We ran PET-MAD-S 1.6 (machine-learned potential) on ordered Mg0.25Zn0.75O (space group #65) (ε_[100] = -1.6%, uniaxial) and found that its V/N is 9.6 Å³/atom.
When ordered ZrS0.5SeTe0.5 (space group #156) is calculated with rVV10, the V/N is 26.6 Å³/atom.
We ran HSE06 on SnS3 (space group P4/mmm) and found that its V/N is 20.2 Å³/atom.
When intermetallic Ca3Ag2Cu (space group #65) is calculated with LDA, the V/N is 22.0 Å³/atom.
When yttrium hexaboride (space group #221) is calculated with r2SCAN, the V/N is 9.8 Å³/atom.
We ran r2SCAN on wurtz-stannite copper zinc silicon sulfide and found that its V/N is 17.9 Å³/atom. When it is measured, the volume is 18.26 Å³/atom (296 K, diffraction).
We ran r2SCAN on Rb2AuLiSe2 (space group C2/m) and found that its V/N is 34.9 Å³/atom.
When the barium platinum arsenide BaPt2As (space group #122) is calculated with HISS, the V/N is 27.6 Å³/atom.
We ran SOGGA11 on intermetallic YHfCu4Al2 (space group #187) and found that its V/N is 17.3 Å³/atom.
When B2NP (space group #122) (ε_[100] = -2%, uniaxial) is calculated with PET-OMAD-S (machine-learned potential), the V/N is 8.4 Å³/atom.
We ran rev-vdW-DF2 on InSbO2 (space group #194) and found that its V/N is 16.3 Å³/atom.
We ran r2SCAN+rVV10 on Sn2Sb2Te5 (space group #164) and found that its V/N is 32.3 Å³/atom.
When La3GaO (space group Pm-3m) is calculated with PBEsol, the V/N is 24.1 Å³/atom.
When cobalt aluminide (space group #166) is calculated with PET-OMAD-S (machine-learned potential), the V/N is 11.2 Å³/atom.
We ran PET-OMAD-S (machine-learned potential) on the lanthanum ruthenium silicide LaRuSi (space group #129) and found that its V/N is 20.9 Å³/atom. When it is measured, the volume is 20.92 Å³/atom (diffraction).
When intermetallic ScZrCo2 (space group #65) is calculated with HSE06, the V/N is 16.7 Å³/atom.
We ran r2SCAN+D4 on ordered Hg0.4Cd0.6S (space group #160) and found that its V/N is 25.4 Å³/atom.
When intermetallic NiCo4 (space group #87) is calculated with r2SCAN, the V/N is 10.7 Å³/atom.
We ran PET-OMat-S (machine-learned potential) on intermetallic Na2NiPd2 (space group #12) and found that its V/N is 19.9 Å³/atom.
We ran AM05 on B2PSb (space group R3m) and found that its V/N is 14.9 Å³/atom.
We ran PBEsol on the manganese gallium carbide Mn3GaC (space group #221) and found that its V/N is 10.6 Å³/atom. When it is measured, the volume is 11.83 Å³/atom (diffraction).
When BaCu2GeS3Se (space group #1) is calculated with PET-MAD-S 1.6 (machine-learned potential), the V/N is 23.0 Å³/atom.
We ran r2SCAN+D3(BJ)-ATM on SnHfGe2O7 (space group C2) and found that its V/N is 13.4 Å³/atom.
When manganese (space group #166) ((0001) in-plane biaxial strain of -1%) is calculated with PET-OMAD-S (machine-learned potential), the V/N is 10.2 Å³/atom. Experiment gives unstrained Mn (I-43m) a volume of 12.20 Å³/atom (diffraction).